monoclinic Ag2 Ir1 O4 (space group No. 12)
functional: r2SCAN+DMFT at 600 K, paramagnetic, with an assumed rate for phonons
remark: with mostly assumed scattering
resistivity at 600 K by DMFT: 177 μΩ cm
Seebeck coefficient at 600 K by DMFT: -1.8 μV/K

AgFeV2O7 (space group P-1)
functional: HSE06
computed band gap: 2.73 eV

rhombohedral V3 W5 (space group No. 166)
functional: r2SCAN
energy of formation: -0.10 eV/atom

Ni2Ge (space group P63/mmc)
functional: r2SCAN
shear modulus: 51 GPa
Young's modulus: 142 GPa

rhombohedral Ca1 O2 V1 (space group No. 166)
functional: r2SCAN+U
remark: without scattering by spins
lattice thermal conductivity along a at 300 K by the Boltzmann equation in r2SCAN+U: 33.08 W/(m K)
lattice thermal conductivity along b at 300 K by the Boltzmann equation in r2SCAN+U: 33.08 W/(m K)
lattice thermal conductivity along c at 300 K by the Boltzmann equation in r2SCAN+U: 26.99 W/(m K)
lattice thermal conductivity in its best direction at 300 K by the Boltzmann equation in r2SCAN+U: 33.08 W/(m K)
mean lattice thermal conductivity with one isotope of each element at 300 K by the Boltzmann equation in r2SCAN+U: 31.82 W/(m K)

monoclinic La2 O4 (space group No. 12)
functional: r2SCAN
bulk modulus: 128 GPa

rhombohedral Bi2 Sb2 Se3 Te3 (space group No. 160), plane: (1 0 1), donors: 5, acceptors: 5, bias: 0.3, share: 40
functional: Kwant, on bands from HSE06's form (at 40% exact exchange) with spin-orbit coupling
tunnelling current at a reverse bias of 0.3 V: 7.43 log₁₀ of A/cm²
tunnelling resistance at zero bias: -7.8 log₁₀ of Ω cm²
peak forward tunnelling current: 6.7 log₁₀ of A/cm²

cubic nickel orthosilicate (space group No. 227)
functional: Boltzmann equation in r2SCAN+U
share of the lattice thermal conductivity that is tunnelling between modes at 300 K by the Boltzmann equation in r2SCAN+U: 1.62 %
mean width of the phonons, as a share of their frequency, in r2SCAN+U at 300 K: 1.0 %

LiNi2H3P4O14 (space group Cc)
functional: r2SCAN+U
remark: the magnetic order is undecided
largest atomic moment: 1.74 μB
magnetisation: 0.18 T
lead of parallel spins over the best other order: 0.0 meV per magnetic atom

tetragonal ordered AlSb0.5P0.5 (space group No. 122)
functional: r2SCAN+rVV10
Debye mean of the sound speeds: 3.75 km/s
highest sound speed in any direction: 6.37 km/s
lowest sound speed in any direction: 2.80 km/s
acoustic impedance of a polycrystal: 21.1 MRayl
least lattice thermal conductivity at 300 K by Cahill's model: 0.76 W/(m K)

CaSeO3 (space group P21/c)
functional: r2SCAN
density: 3.91 g/cm³
energy above competing phases: -84 meV/atom
cohesive energy: 4.66 eV/atom

orthorhombic Gd2 Hf1 O5 (space group No. 63)
functional: HSE06
computed band gap: 5.43 eV

tetragonal Ba2 O1 Te1 (space group No. 129)
functional: r2SCAN+rVV10
computed band gap: 2.10 eV
measured: optical gap = 2.93 eV (for light polarised perpendicular to c, at an unstated temperature, by optical absorption, on a thin flake of a single crystal)

MgZr5In3 (space group P63/mcm)
functional: r2SCAN
bulk modulus: 97 GPa

orthorhombic Cu2 Rb1 Ta1 Te4 (space group No. 40)
functional: r2SCAN+rVV10
bulk modulus: 24 GPa

hexagonal Sc5 Si3 (space group No. 193)
functional: r2SCAN
density: 3.26 g/cm³
energy above competing phases: -90 meV/atom
cohesive energy: 5.08 eV/atom
states at Fermi level: 0.60 per eV per atom
measured: density = 3.3 g/cm³ (Mn5Si3 type)

orthorhombic Ba1 Ni2 O8 Pr3 (space group No. 38)
functional: r2SCAN+U
volume: 13.4 Å³/atom

orthorhombic Ba1 I1 S1 (space group No. 71)
functional: r2SCAN+rVV10
shear modulus: 8 GPa
Young's modulus: 21 GPa

monoclinic sodium antimony disulfide (space group No. 12)
functional: r2SCAN
electronic permittivity: 17.01

orthorhombic ordered Hg0.25Cd0.75O (space group No. 31)
functional: r2SCAN
density: 7.53 g/cm³
energy above competing phases: 113 meV/atom
cohesive energy: 2.82 eV/atom

monoclinic Hf2 N3 Zr2 (space group No. 12)
functional: Ziman's formula (on r2SCAN's electron-phonon coupling, with PBEsol's spin-orbit correction)
rise of the phonon-limited resistivity with temperature at 300 K in r2SCAN, with any correction for spin-orbit coupling: 0.422 % per K

Ta5Ga3B (space group P63/mcm)
functional: r2SCAN, for the best-conducting or the mean polarisation
remark: above a zero of ε1 at 1.06 eV that is too damped to count
energy of the lowest plasmon for the best-conducting or the mean polarisation: 19.96 eV

monoclinic Pt3 Rh1 Sb8 (space group No. 10)
functional: r2SCAN+rVV10
bulk modulus: 118 GPa

MgCdGe2As4 (space group I-4)
functional: r2SCAN+rVV10
energy of formation: -0.24 eV/atom